First-principles data

When Ge5SiN8 in R-3m (-1.2% uniaxial strain along [1-100]) is calculated with rSCAN, the CBM effective mass is 0.37 m0.
As measured, MnBi (P63/mmc) has a net moment of 2.05 μB/atom (at 5 K, by magnetometry, on a single crystal). We ran DFT (LDA) on hexagonal manganese bismuthide (MnBi) in P6₃/mmc (-2.25% (11-20) biaxial strain) and found that its net spin moment is 1.44 Bohr magnetons per atom.
We ran DFT-HSE06 on tetragonal ordered InP₀.₂As₀.₈ in I-4m2 (+1.5% [110] uniaxial strain) and found that its theoretical electronic band gap is 0.47 eV.
We ran DFT (LDA) on tetragonal TiVO₄ in I-4m2 (-3% (110) biaxial strain) and found that its electronic DOS in a window of about ±0.2 eV centered on the Fermi energy is 0.517 states/eV per atom, its spin polarization near the Fermi level is 85.72 % and its max. atomic spin moment ms is 0.798 Bohr magnetons.
We ran PBE+D3(BJ) on trigonal ordered GaTe₀.₂₅Se₀.₇₅ in P-3m1 (ordering with P-3m1 symmetry, 17% of pairs unlike) and found that its ΔEf is -0.48 eV per atom.
When a two-dimensional structure of Sn₃Se₄S₂ (uniaxial strain of +1% in the sheet plane, transverse to the shortest primitive vector) is calculated with DFT-r2SCAN, the CBM effective mass is 0.35 m0.
We ran Stillinger-Weber (force field) on a two-dimensional structure of ordered W₀.₅Mo₀.₅Se₂ (uniaxial strain of +2.25% in the sheet plane, transverse to the shortest primitive vector) (remark: without LO-TO splitting) and found that its highest Γ-point phonon frequency is 391 cm-1.
When cubic dicesium tin hexaiodide (Cs₂SnI₆) in Fm-3m (+0.75% (001) biaxial strain) is calculated with HSEsol, the theoretical electronic band gap is 0.63 eV.
We ran DFT-PBEsol on rhombohedral CaAl₂SnO₆ in R32 (at 7.5 gigapascals) and found that its a-axis lattice constant is 5.154 Å, its unit cell dimension c is 12.54 Å, its density is 5.330 g cm⁻³, its average nearest-neighbor distance is 1.915 Å and its average of the 12 shortest interatomic distances from the Ca site is 2.602 Å.
When orthorhombic ordered W₀.₇₅Mo₀.₂₅O₃ in Pmm2 (ε_biax = +1.5% in the (100) plane, all other strains zero) is calculated with DFT-PBEsol, the strain energy is 6.029 meV atom⁻¹ and the average in-plane stress (tensile positive) is 4.845 GPa.
When monoclinic YLaSi₂O₇ in C2 is calculated with DFT-PBEsol, the static k value is 10.6.
When a two-dimensional structure of vanadium(IV) telluride (VTe₂) (keeping the CrTe₂ lattice) is calculated with DFT-PBEsol, the net spin moment is 0.29 Bohr magnetons per atom.
When tetragonal HfZn₂Al in P4/mmm (keeping the HfZn₂Ga lattice) is calculated with PET-OMat-S (machine-learned potential), the C44 is 68.36 GPa, the νH is 0.260, the aggregate compressional wave velocity VP is 4.639 km s⁻¹, the polycrystalline shear wave velocity is 2.642 km s⁻¹ and the Debye temperature ΘD from the average sound velocity is 343.6 K.
In experiments on AlSb (F-43m), the volume is 28.86 Å³/atom (diffraction). We ran CHGNet 0.3.0 (machine-learned potential) on wurtzite aluminium antimonide in P6₃mc and found that its atomic volume is 30.0 Å³/atom.
When a two-dimensional structure of Sn₂SiTe₄Se₂ is calculated with DFT (LDA), the theoretical electronic band gap is 0.00 eV.
When BaSrTi2O6 in Amm2 is calculated with DFT-PBEsol, the density is 5.626 g cm⁻³, the average nearest-neighbor distance is 2.073 Å, the a-axis lattice constant is 7.862 Å, the b lattice parameter is 5.589 Å, the unit cell dimension c is 5.598 Å and the average of the 6 shortest interatomic distances from the Ti site is 1.976 Å.
We ran PW91 on hexagonal VAl in P-6m2 (keeping the TiAl lattice) and found that its electronic DOS in a window of about ±0.2 eV centered on the Fermi energy is 0.816 states/eV per atom and its Fermi-surface average of vF is 3.070 10⁵ m/s.
Experimentally, unstrained Ag3Sb (Pmm2) has a volume of 18.69 Å³/atom (diffraction). We ran DFT-r2SCAN on dyscrasite (Ag₃Sb) in Pmm2 (-2% (100) biaxial strain) and found that its atomic volume is 19.5 Å³/atom.
In experiments on PtAl2 (Fm-3m), the volume is 17.20 Å³/atom (diffraction). We ran PET-OMat-S (machine-learned potential) on PtAl2 in I4/mcm and found that its atomic volume is 16.4 Å³/atom.
When monoclinic ordered In₀.₅Ga₀.₅S₀.₅Te₀.₅ in Pm is calculated with DFT-PBE, the a-axis lattice constant is 6.112 Å, the b lattice parameter is 4.093 Å, the unit cell dimension c is 9.932 Å, the density is 4.602 g cm⁻³, the average nearest-neighbor distance is 2.552 Å and the β (conventional cell) is 91.34 deg.
When orthorhombic RbNbS₃ in Amm2 is calculated with DFT-r2SCAN (remark: doubtful: the gap is so narrow that the bands may be inverted), the hole effective mass (harmonic mean over directions) is 0.600 m0.
When trigonal NiZnInSb in P3m1 (+1% (0001) biaxial strain) is calculated with WC, the electronic DOS in a window of about ±0.2 eV centered on the Fermi energy is 0.400 states/eV per atom and the Fermi-surface average of vF is 7.591 10⁵ m/s.
When ZnO (wurtzite, P63mc) is measured, the electron mass is 0.23 m_e (band mass, high-frequency limit, cyclotron resonance). When cubic zinc monoxide (ZnO) in F-43m is calculated with BLYP, the CBM effective mass is 0.13 m0.
We ran MACE-MPA-0 (machine-learned potential) on Ti4AlSi3 in Pm (-2.4% biaxial strain in the (010) plane) and found that its strain energy is 14.01 meV atom⁻¹ and its average in-plane stress (tensile positive) is -6.433 GPa.
When monoclinic Cd₆Se₃TeS₂ in P2 is calculated with DFT-PBEsol, the atomic volume is 24.7 Å³/atom.
When monoclinic ordered WTaGe₀.₅Si₃.₅ in Pm is calculated with DFT (LDA) (remark: doubtful: it includes the strain energy of another functional's geometry), the ΔEf is -0.41 eV per atom.
When tetragonal RuNiAl₂ in P4/mmm (+1% (110) biaxial strain) is calculated with RPBE, the electronic DOS in a window of about ±0.2 eV centered on the Fermi energy is 0.367 states/eV per atom, the Fermi-surface average of vF is 5.079 10⁵ m/s, the strain energy is 2.804 meV atom⁻¹ and the average in-plane stress (tensile positive) is 3.405 GPa.
As measured, KTaO3 (perovskite, Pm-3m) has a formation enthalpy of -1408 kJ/mol, or -2.919 eV/atom (powder, calorimetry). We ran DFT-PBE on rhombohedral potassium metatantalate (KTaO₃) in R3m and found that its ΔEf is -2.67 eV per atom.
We ran DFT-PBEsol on orthorhombic ordered Sn₀.₂₅Ge₀.₂₅Si₀.₅O₂ in Imm2 (+2% (010) biaxial strain) and found that its longest O bond length in the first coordination shell is 2.043 Å and its strain component in the direction normal to (010) is -0.630 %.
When tetragonal Mg₇V in I4/mmm (ε_biax = +2.4% in the (110) plane, all other strains zero) is calculated with LAK, the net spin moment is 0.00 Bohr magnetons per atom.
We ran DFT-PBEsol on orthorhombic zinc metasilicate (ZnSiO₃) in Imm2 (-2.4% (100) biaxial strain) and found that its longest O bond length in the first coordination shell is 2.011 Å and its strain component in the direction normal to (100) is 1.355 %.
When unstrained YRh (Pm-3m) is measured, the volume is 19.77 Å³/atom (diffraction). We ran DFT-PBEsol on B2 YRh in Pm-3m (-0.75% uniaxial strain along [001]) and found that its atomic volume is 19.3 Å³/atom.